DFT results

Q: What does HISS give for D03-ordered triiron aluminide (-3.6% uniaxial strain along [111])?
A: The calculated band gap is 0.00 eV.
In experiments on unstrained Fe3Al (Fm-3m), the band gap is 0 eV (metallic, no gap).

Q: What does DFT (r2SCAN) give for lead metaantimonate (P-31m, no. 162) (-3% biaxial strain in the (0001) plane)?
A: The lattice constant a is 5.158 Å, the lattice constant c is 5.597 Å, the density is 7.039 g/cm³, the mean distance to the nearest neighbour is 2.041 Å, the shortest distance from Sb to its first shell of neighbours is 1.977 Å and the longest distance from Sb to its first shell of neighbours is 1.977 Å.
Measurements on unstrained PbSb2O6 (hexagonal, P-31m) find a = 5.298, c = 5.375 Å (X-ray diffraction).

Q: What does DFT-PBEsol give for NaInCr2O8 (C2/m) (remark: doubtful)?
A: The hole mass (harmonic mean over directions) is 2.395 m_e.

Task: estimate the DFT (r2SCAN) result for CrCo2 (Cmcm, no. 63) (remark: doubtful: a missing or small moment may come from starting with too little spin, or none).
Answer: formation energy 0.30 eV per atom

Task: estimate the DFT-PBEsol result for ordered Mo0.5W0.5Al5 (P312, no. 149).
Answer: calculated band gap 0.00 eV

Task: estimate the DFT (r2SCAN) result for ordered Ta0.5Nb0.5MnNi2 (P4/mmm, no. 123).
Answer: net magnetic moment 0.71 μB per atom

Q: What does DFT (LDA) give for ordered YTe0.5S0.5 (P63/mmc, no. 194)?
A: The elastic constant C33 is 151.3 GPa, the elastic constant C44 is 81.08 GPa, the Poisson's ratio (Hill average) is 0.268, the longitudinal speed of sound in a polycrystal is 5.129 km/s, the transverse speed of sound in a polycrystal is 2.888 km/s and the elastic Debye temperature is 335.2 K.

Task: estimate the MACE-MPA-0 (machine-learned potential) result for KScS2 (P63/mmc, no. 194).
Answer: formation energy -1.76 eV per atom

Task: estimate the DFT-PBEsol result for Ga6AlBN4As4 (P1, no. 1) (-1.5% biaxial strain in the (001) plane).
Answer: volume 15.2 Å³ per atom

Task: estimate the hybrid DFT (HSE06) result for CsTl2TaSe4 (I-42m, no. 121).
Answer: calculated band gap 3.00 eV

Q: What does DFT-PBEsol give for ordered Co2FeSi0.75Ge0.25 (Pm-3m, no. 221)?
A: The formation energy is -0.35 eV per atom.

Task: estimate the DFT-PBEsol result for MgMnCu4Al2 (P4/mmm, no. 123) (remark: not the ground state).
Answer: density of states within about 0.4 eV of the Fermi level 0.341 states/eV per atom and largest spin moment on one atom 3.273 μB

Task: estimate the MS0 result for Mg5ZnS4Te2 (P3m1).
Answer: formation energy -1.19 eV per atom

Task: estimate the SG4 result for CuIn3As2Se2 (P-4m2).
Answer: shear modulus (Hill average) 22.49 GPa, Young's modulus (Hill average) 59.89 GPa, elastic constant C11 98.03 GPa, elastic constant C12 32.67 GPa, elastic constant C13 49.49 GPa and elastic constant C33 74.24 GPa

Q: What does r2SCAN+D3(BJ) give for C10H12N2O8S2 (P-1)?
A: The formation energy is -0.46 eV per atom.

Task: estimate the PBEsol+SOC result for CoNi5 (P-62m, no. 189).
Answer: net magnetic moment 0.81 μB per atom

Task: estimate the optB88-vdW result for Ti2Ta2W2C3 (C2/m, no. 12) (remark: doubtful).
Answer: density of states within about 0.2 eV of the Fermi level 0.327 states/eV per atom

Q: What does PET-OMat-S (machine-learned potential) give for ordered Ba0.25Ca0.75S (Cmmm, no. 65)?
A: The shear modulus (Hill average) is 33.11 GPa, the Young's modulus (Hill average) is 81.90 GPa, the Poisson's ratio (Hill average) is 0.237, the longitudinal speed of sound in a polycrystal is 5.580 km/s, the transverse speed of sound in a polycrystal is 3.276 km/s and the elastic Debye temperature is 365.1 K.

Q: What does r2SCAN+D3(BJ) give for β-InSe (P63/mmc) (+1% uniaxial strain along [0001])?
A: The calculated smallest direct gap is 0.949 eV.
In experiments on InSe (P63/mmc), the band gap is 1.34 eV (as the energy of the lowest free exciton, at 17 K, by optical absorption, on a single crystal).

Task: estimate the PBEsol+DMFT result for SrCaFeN2 (C2/m, no. 12) (-2.25% uniaxial strain along [100], other dimensions held).
Answer: largest lasting moment of a d shell in the paramagnet 3.056 μB and largest instantaneous moment of a d shell 3.232 μB

Task: estimate the DFT (r2SCAN) result for Pd3FePt4 (P4/mmm).
Answer: density of states within about 0.2 eV of the Fermi level 1.087 states/eV per atom, spin polarisation near the Fermi level -25.60 %, shear modulus (Hill average) 70.75 GPa, Young's modulus (Hill average) 191.8 GPa, elastic constant C11 360.2 GPa and elastic constant C12 132.0 GPa

Task: estimate the SG4 result for Mo3Al2C (P4132) (+1.6% uniaxial strain along [111]).
Answer: calculated band gap 0.00 eV
When unstrained Mo3Al2C (β-Mn type, P4332) is measured, the band gap is 0 eV (a metal, no gap).

Q: What does DFT-PBEsol give for La3CoInS7 (P63) (spins alternating (0001) planes)?
A: The volume is 22.2 Å³ per atom.
In the lab, La3CoInS7 (P63) shows a volume of 23.24 Å³/atom (173 K, diffraction).

Task: estimate the DFT (r2SCAN) result for Ir5Au (Cmmm) (+1% biaxial strain in the (100) plane).
Answer: volume 15.0 Å³ per atom

Task: estimate the HISS+SOC result for Sr2LiAuP2 (Pmm2, no. 25) (remark: doubtful: the gap is so narrow that the bands may be inverted).
Answer: mean electron effective mass 0.65 electron masses

Q: What does DFT (r2SCAN) give for ordered Hg0.4Mg0.6S0.2Se0.8 (R3m, no. 160) (+1.6% uniaxial strain along [0001])?
A: The energy relative to the unstrained cell is 1.320 meV/atom and the uniaxial stress, positive in tension is 1.022 GPa.

Task: estimate the hybrid DFT (HSE06) result for Mn4C3O (Cmmm, no. 65) (remark: doubtful: it includes the strain energy of another functional's geometry).
Answer: formation energy -0.01 eV per atom

Task: estimate the N12 result for MnFe6 (C2/m) (+2% uniaxial strain along [010]) (remark: not the ground state; doubtful).
Answer: net magnetic moment 0.64 μB per atom

Q: What does AM05 give for ordered ScSb2O4Br0.5Cl0.5 (I4/mmm, no. 139)?
A: The formation energy is -2.04 eV per atom.

Q: What does rigid-ion Morse (force field) give for karrooite (magnesium dititanate) (+0.8% biaxial strain in the (010) plane)?
A: The volume is 11.8 Å³ per atom.
Experiment gives unstrained MgTi2O5 (Cmcm) a volume of 11.37 Å³/atom (diffraction).

Q: What does MACE-MPA-0 (machine-learned potential) give for SrLaSn4 (P2/m) (remark: without LO-TO splitting)?
A: The highest zone-center phonon frequency is 140 cm⁻¹.

Task: estimate the TPSSh result for Mg2GaBiO6 (R3).
Answer: calculated smallest direct gap 2.319 eV